Simulation summary

Compound; Space group; lab value; Theory; Result
Cd2BeO3; Cmc2_1, orthorhombic; -; r²SCANh; "theoretical least direct gap 2.22 eV; theoretical band gap with spin-orbit coupling 1.96 eV; density 6.52 g/cm³; energy above competing phases 83 meV/atom"
RbHfTiN3; Cmcm, orthorhombic; -; HSE06; "theoretical least direct gap 2.01 eV; theoretical band gap with spin-orbit coupling 2.01 eV"
CsBaAsS4; Pnma; smallest direct gap = 2.97 eV (orthorhombic, TlEuPS4 type, powder, 300 K, UV-vis diffuse reflectance), band gap = 2.91 eV (orthorhombic, TlEuPS4 type, powder, 300 K, UV-vis diffuse reflectance); HSE06; "theoretical least direct gap 2.88 eV; theoretical band gap with spin-orbit coupling 2.88 eV"
Ba2MnB6O12; R-3, rhombohedral; -; HSE06; theoretical least direct gap 5.31 eV
CaLaFeSnO6; Pc, monoclinic; -; HSE06; "theoretical least direct gap 3.54 eV; density 6.04 g/cm³; energy above competing phases 28 meV/atom"
GaPSe2S2; P222, orthorhombic; -; HSE06+D3; "theoretical least direct gap 2.85 eV; theoretical band gap with spin-orbit coupling 2.55 eV; density 3.50 g/cm³; energy above competing phases 59 meV/atom"
CdMnSnO4; P4_122, tetragonal; -; HSE06; "theoretical least direct gap 1.40 eV; density 6.27 g/cm³; energy above competing phases -13 meV/atom"
SbAsSe3; Pnma, orthorhombic; -; HSE06; "theoretical least direct gap 0.98 eV; theoretical band gap with spin-orbit coupling 0.89 eV"
wurtzite InP; P6_3mc, hexagonal; InP (P63mc): band gap = 1.42 eV (nanostructure, 300 K, photoluminescence); r2SCAN; theoretical least direct gap 1.10 eV
ZnIn2SnO6; R3; -; HSE06; "theoretical least direct gap 3.02 eV; density 7.05 g/cm³; energy above competing phases 47 meV/atom"
NaGeN; P63mc; -; HSE06; "theoretical least direct gap 3.01 eV; theoretical band gap with spin-orbit coupling 2.65 eV"
Li3GdP2; P-3m1, trigonal; -; r2SCAN; "theoretical least direct gap 1.31 eV; theoretical band gap with spin-orbit coupling 0.55 eV"
perovskite RbCaH3; -; -; HSE06; theoretical least direct gap 4.45 eV
Ba3SnO5; I4/mcm, tetragonal; -; HSE06; "theoretical least direct gap 2.89 eV; theoretical band gap with spin-orbit coupling 2.88 eV"
Mg2ZnTe3; Cc, monoclinic; -; r²SCANh; "theoretical least direct gap 3.11 eV; density 4.31 g/cm³; energy above competing phases 13 meV/atom"
RbZn4(BO3)3; P2/c; -; HSE06; "theoretical least direct gap 4.79 eV; theoretical band gap with spin-orbit coupling 4.77 eV"
BaSnSi3O9; P-6c2, hexagonal; -; HSE06; theoretical least direct gap 6.02 eV
Na2AgGdBr6; P21/c; -; HSE06; theoretical least direct gap 4.39 eV
Ba2Ta2O7; Cmcm, orthorhombic; -; HSE06; theoretical least direct gap 4.35 eV
TlScS2; P6_3/mmc, hexagonal; band gap = 1.51 eV (optical); HSE06; "theoretical least direct gap 2.69 eV; theoretical band gap with spin-orbit coupling 1.27 eV"
Pb2PtO6; P4_2/mnm, tetragonal; -; HSE06; theoretical least direct gap 1.08 eV
Cu3VTe2Se2; Cmm2, orthorhombic; -; HSE06; "theoretical least direct gap 1.54 eV; theoretical band gap with spin-orbit coupling 1.13 eV"
Sr7Pa4ZrF44; P1; -; HSE06; theoretical least direct gap 3.77 eV
Y3GaO6; Cmc2_1, orthorhombic; band gap = 5.49 eV (powder, UV-visible absorption); HSE06; theoretical least direct gap 5.57 eV
AgZnGaSe3; Cm, monoclinic; -; HSE06; "theoretical least direct gap 1.10 eV; theoretical band gap with spin-orbit coupling 1.05 eV; density 5.42 g/cm³; energy above competing phases 21 meV/atom"
Ag2HgGeSe4; I-42m, tetragonal; -; HSE06; "theoretical least direct gap 0.51 eV; theoretical band gap with spin-orbit coupling 0.42 eV"
skutterudite Sn3Ir2Se3; -; -; HSE06; "theoretical least direct gap 1.13 eV; theoretical band gap with spin-orbit coupling 1.16 eV"
Ba3TeO6; R-3, rhombohedral; -; HSE06; theoretical least direct gap 5.47 eV
MgCdSn2P4; I-4, tetragonal; -; HSE06; "theoretical least direct gap 1.67 eV; theoretical band gap with spin-orbit coupling 1.65 eV"
trirutile Fe2TeO6; -; -; r²SCANh; "theoretical least direct gap 2.95 eV; theoretical band gap with spin-orbit coupling 2.83 eV; density 5.80 g/cm³; energy above competing phases -90 meV/atom"
In2TeS4; Pmma; -; HSE06; "theoretical least direct gap 1.39 eV; theoretical band gap with spin-orbit coupling 1.38 eV"
ZnBeGe2N4; I-4, tetragonal; -; HSE06; "theoretical least direct gap 3.81 eV; theoretical band gap with spin-orbit coupling 3.81 eV"